Relaxed structures from a DFT study of interstitial W in MoTe2 (P63/mmc)

They can include metastable forms and reference structures, such as a clean host or a free molecule. Learned potentials proposed many of the starting structures, and made any amorphous part.

A periodic cell (18 Mo and 36 Te atoms), relaxed in DD-RSH-CAM:
54
Lattice="10.6266 0 0 5.3133 9.2029 0 0 0 14.1809" pbc="T T T"
Te 1.774 1.028 1.77
Te 5.317 1.029 1.77
Te 8.858 1.029 1.769
Te 3.545 4.095 1.768
Te 7.087 4.096 1.768
Te 10.629 4.098 1.772
Te 5.316 7.164 1.772
Te 8.859 7.165 1.769
Te 12.4 7.164 1.77
Mo 3.541 2.048 3.545
Mo 7.085 2.048 3.545
Mo 10.625 2.045 3.545
Mo 5.311 5.112 3.545
Mo 8.851 5.116 3.545
Mo 12.401 5.114 3.545
Mo 7.085 8.183 3.545
Mo 10.626 8.183 3.545
Mo 14.166 8.184 3.545
Te 1.774 1.028 5.32
Te 5.318 1.029 5.319
Te 8.859 1.029 5.321
Te 3.545 4.095 5.322
Te 7.087 4.096 5.321
Te 10.629 4.097 5.318
Te 5.316 7.163 5.318
Te 8.859 7.165 5.321
Te 12.401 7.163 5.32
Te 3.532 2.062 8.857
Te 7.074 2.066 8.867
Te 10.613 2.06 8.859
Te 5.303 5.13 8.857
Te 8.844 5.131 8.856
Te 12.385 5.132 8.871
Te 7.071 8.195 8.869
Te 10.612 8.2 8.857
Te 14.158 8.198 8.86
Mo 5.3 1.043 10.636
Mo 8.852 1.039 10.636
Mo 1.764 1.052 10.636
Mo 3.544 4.105 10.636
Mo 7.078 4.125 10.636
Mo 10.611 4.103 10.636
Mo 5.295 7.173 10.636
Mo 8.856 7.172 10.636
Mo 12.39 7.191 10.636
Te 3.532 2.061 12.414
Te 7.074 2.065 12.405
Te 10.613 2.059 12.412
Te 5.304 5.129 12.414
Te 8.845 5.13 12.415
Te 12.385 5.132 12.4
Te 7.072 8.194 12.402
Te 10.612 8.2 12.414
Te 14.159 8.197 12.412

A periodic cell (18 Mo, 36 Te and 1 W atoms, charge +1, net moment 1 μB), relaxed in r2SCAN+rVV10:
55
Lattice="10.6266 0 0 5.3133 9.2029 0 0 0 14.1809" pbc="T T T"
Te 7.152 4.093 1.616
Te 10.526 4.188 1.561
Te 8.937 7.146 1.647
Te 5.219 1.12 1.73
Te 5.464 7.112 1.668
Te 8.724 1.107 1.764
Te 12.308 7.298 1.762
Te 1.64 1.054 1.856
Te 3.493 4.26 1.869
Mo 3.502 2.106 3.553
Mo 6.916 2.198 3.554
Mo 10.431 2.441 3.556
Mo 5.648 5.07 3.553
Mo 8.851 5.125 3.554
Mo 11.987 5.16 3.554
Mo 14.156 6.591 3.556
Mo 7.328 7.99 3.554
Mo 10.491 8.304 3.553
W 15.586 9.051 3.555
Te 3.493 4.259 5.241
Te 1.641 1.054 5.252
Te 8.722 1.107 5.345
Te 12.309 7.299 5.346
Te 5.218 1.12 5.376
Te 5.465 7.111 5.443
Te 7.152 4.092 5.491
Te 10.527 4.188 5.547
Te 8.938 7.144 5.461
Te 3.505 2.065 8.845
Te 7.057 2.05 8.856
Te 10.6 2.054 8.853
Te 5.288 5.116 8.856
Te 8.833 5.127 8.866
Te 12.376 5.133 8.853
Te 7.069 8.198 8.855
Te 10.609 8.203 8.856
Te 14.155 8.188 8.856
Mo 1.747 1.043 10.646
Mo 5.28 1.05 10.645
Mo 8.836 1.037 10.648
Mo 3.516 4.108 10.646
Mo 7.061 4.099 10.645
Mo 10.613 4.104 10.646
Mo 5.303 7.17 10.645
Mo 8.842 7.185 10.644
Mo 12.383 7.179 10.647
Te 3.505 2.065 12.445
Te 7.055 2.051 12.436
Te 10.599 2.054 12.439
Te 5.289 5.117 12.434
Te 8.832 5.127 12.423
Te 12.375 5.133 12.439
Te 7.069 8.197 12.436
Te 10.607 8.204 12.435
Te 14.155 8.187 12.438
